Calculated properties

In experiments on Ba2ZnSb2 (Ibam), the volume is 35.37 Å³/atom (200 K, diffraction). We ran r²SCAN on Ba2ZnSb2 (space group Ibam) and found that its V/N is 36.2 Å^3/atom.
When spinel LiTi2O4 (space group Fd-3m) is calculated with r2SCAN, for the best-conducting or the mean polarisation, the energy of the lowest-lying plasmon mode for the most conducting or the mean polarization is 1.57 eV.
We ran r²SCAN on monoclinic Ti$_6$ON$_5$ (space group C2/m) and found that its E$_f$ is -2.08 eV atom⁻¹.
We ran r²SCAN on monoclinic NbTiYO$_6$ (space group P2$_1$/c) and found that its ρ$_{calc}$ is 5.12 g/cm^3, its formation energy with respect to competing phases is 7 meV per atom and its cohesive energy E$_c$ is 7.00 eV atom⁻¹.
We ran Meep, on r2SCAN on Sc3ZrO (space group P4/mmm) and found that its wire-grid polarizer extinction ratio at 193 nm is 10.5 dB and its wire grid polarizer transmission (193 nm) is 23 %.
We ran r²SCAN on Sc2Ge2O7 (space group Fd-3m) and found that its electron effective mass for density of states calculations is 7.07 m₀, its hole density-of-states effective mass is 10.67 m₀, its minimum CB to CB+1 separation ΔE$_{min}$ around the CBM is 0.00 eV, its electron effective mass in the lightest direction is 2.39 m₀, its electron effective mass in the heaviest direction is 2.39 m₀ and its magnitude of the exchange splitting of the conduction band edge is 0.00 eV.
In experiments on LuVO4 (I41/amd), the band gap is 3.87 eV (luminescence excitation spectra). When zircon-type LuVO4 (space group I41/amd) is calculated with DD-r2SCANH with spin-orbit coupling, the calculated band gap is 5.46 eV.
We ran HSE06 on rhombohedral Ga$_2$Nd$_2$Se (space group R$\bar{3}$m) and found that its V/N is 24.2 Å^3/atom.